Computed values

We ran PET-OMat-S (machine-learned potential) on V2Se5 (space group Pbam) (under 3 GPa pressure) and found that its H − H(I4/mmm) is -255.1 meV per atom.
When ferrosoferric oxide (space group I4_1md) is calculated with GGA-PBEsol, the mass density is 5.335 g/cc, the average nearest-neighbor distance is 1.874 Å, the cell parameter a is 5.822 Å, the c lattice constant is 8.503 Å and the average Fe-site bond length (4 nearest neighbors) is 1.946 Å. Measurements on Fe3O4 (magnetite, Fd-3m) find a density of 5.175 g/cm³ (specific gravity).
We ran GGA-PBEsol on tetragonal zirconium oxide sulfide (space group P4/nmm) and found that its hole effective mass (harmonic mean over directions) is 0.468 m_0.
When cubic zirconium oxide is calculated with LDA, the volume per atom is 11 Å³ per atom. Experiment gives it a volume of 10.99 Å³/atom (diffraction).
When a two-dimensional structure of HfSSe is calculated with LDA, the lowest optical phonon frequency at Γ (imaginary shown as negative) is 109.7 1/cm.
When HfO2 (space group P42/nmc) (at 4 GPa) is calculated with GGA-PBEsol (remark: without LO-TO splitting), the highest phonon wavenumber at q = 0 (without LO–TO splitting) is 684 1/cm. In the lab, HfO2 (P21/c) at ambient pressure shows a highest zone-centre phonon of 773 cm⁻¹ (Raman scattering).
When Ni3SO6 (space group R3) is calculated with GGA-PBE (remark: not the ground state; doubtful), the hole effective mass (harmonic mean over directions) is 3.095 m_0.
When Mg3PSb (space group P3m1) is calculated with RPBE, the hole effective mass (harmonic mean over directions) is 0.234 m_0.
We ran SevenNet-0 (machine-learned potential) on YScN2 (space group C2/m) (+1.6% axial strain along [100] at fixed cross-section) and found that its strain energy is 3.354 meV per atom and its applied uniaxial stress (σ > 0 for tension) is 5.065 GPa.
We ran EAM (force field) on L10 NiFe (space group P4/mmm) (+3% biaxial strain in the (100) plane, other dimensions held) and found that its lowest optical phonon frequency at Γ (imaginary shown as negative) is 166.0 1/cm.
We ran GGA-PBEsol on Cs2Sn2BrCl5 (space group I4/mmm) and found that its calculated minimum direct energy gap is 0.400 eV.
When PtCuOSe (space group R3m) is calculated with GGA-PBEsol, the cell parameter a is 3.043 Å, the c lattice constant is 20.92 Å, the mass density is 10.50 g/cc, the average nearest-neighbor distance is 2.073 Å, the shortest Cu nearest-neighbour distance is 1.985 Å and the maximum distance from Cu to its first-shell neighbors is 1.985 Å.
We ran GGA-PBEsol on Zr3Si3N8 (space group P-6) and found that its CBM effective mass is 0.47 m_0.
We ran rVV10 on HfSiC2 (space group P6_3mc) and found that its hole effective mass (harmonic mean over directions) is 0.431 m_0.
We ran PET-OMat-S (machine-learned potential) on W2ReO9 (space group P4/mmm) (remark: without LO-TO splitting) and found that its highest phonon wavenumber at q = 0 (without LO–TO splitting) is 907 1/cm.
We ran GGA-PBE on w-aluminium nitride and found that its static dielectric constant ε_0 is 9. In the lab, it shows a static permittivity of 8.5 (wurtzite, 300 K).
When Zr5CuPb3 (space group P6_3/mcm) (+1% equibiaxial strain in (10-10), other strain components zero) is calculated with GGA-PBE, the average nearest-neighbor distance is 2.881 Å, the shortest Pb nearest-neighbour distance is 3.000 Å and the maximum distance from Pb to its first-shell neighbors is 3.750 Å.
When CoNiCu2 (space group P3m1) is calculated with LDA, the magnetization M is 0.4 μB per atom.
We ran optB88-vdW on 2H-tungsten(IV) selenide (-3.6% equibiaxial strain in (0001), other strain components zero) (remark: without LO-TO splitting) and found that its highest phonon wavenumber at q = 0 (without LO–TO splitting) is 306 1/cm. As measured, unstrained WSe2 (P63/mmc) has a highest zone-centre phonon of 310 cm⁻¹ (resonant Raman scattering).
We ran LDA on Cu2GaAlO4 (space group P2/m) and found that its formation energy is -1.9 eV per atom.
When ordered ZnS0.5Te0.5 (space group P6_3mc) is calculated with PBEsol+D3(BJ), the calculated VBM–CBM gap is 0.3 eV. In the lab, ZnS0.5Te0.5 (alloy) shows a band gap of 2.36 eV.
We ran PBE+U on K6Ni2O5 (space group C2/m) and found that its cell parameter a is 6.751 Å, its unit-cell edge length b is 11.63 Å, its c lattice constant is 6.628 Å and its conventional-cell β is 90.80 deg.
We ran GGA-PBEsol on MnCoPd (space group I4mm) and found that its calculated VBM–CBM gap is 0.0 eV.
When Li6CS (space group P-6m2) (+3% biaxial strain in the (0001) plane, other dimensions held) is calculated with GGA-PBEsol, the density of electronic states g(E) within roughly 0.2 eV on either side of the Fermi level is 0.101 states/eV per atom, the strain energy is 7.271 meV per atom and the average in-plane stress (tensile positive) is 3.128 GPa.
We ran r²SCAN on ordered Sn0.5Ge0.25Si0.25 (space group Pm) (uniaxial strain ε = -1% along [001]) and found that its calculated VBM–CBM gap is 0.0 eV.
When a two-dimensional structure of Bi4Sb2Se9 is calculated with GGA-PBEsol, the average nearest-neighbor distance is 2.843 Å, the height difference Δz between the highest and lowest atoms is 7.021 Å, the cell parameter a is 4.071 Å, the unit-cell edge length b is 21.20 Å and the first-shell ⟨d⟩ at the Se site is 2.926 Å.
When zircon-type scandium(III) phosphate (uniaxial strain ε = -1.5% along [110]) is calculated with r²SCAN, the hole effective mass (harmonic mean over directions) is 2.401 m_0.
When YSc2In2N5 (space group C2/m) is calculated with PBE0+D3(BJ)-ATM, the calculated VBM–CBM gap is 3.3 eV.
When MgCdZn2Te4 (space group Pm) (-1.5% biaxial strain parallel to (001)) is calculated with PET-OMAD-S+D3(BJ) (machine-learned potential), the volume per atom is 29 Å³ per atom.
When a two-dimensional structure of bismuth tellurium chloride (uniaxially strained by +1.6% along a shortest lattice vector) is calculated with GGA-PBE (remark: doubtful), the EA is 4.0 eV.
When MnFeCo3Ni3 (space group P-4m2) is calculated with r2SCAN+rVV10 (remark: doubtful: it includes the strain energy of another functional's geometry), the formation energy is -0.1 eV per atom.
When ordered W0.5Mo0.5N (space group P-3m1) (+3.6% equibiaxial strain in (0001), other strain components zero) is calculated with GGA-PBEsol, the average nearest-neighbor distance is 2.206 Å, the shortest W nearest-neighbour distance is 2.202 Å and the maximum distance from W to its first-shell neighbors is 2.202 Å.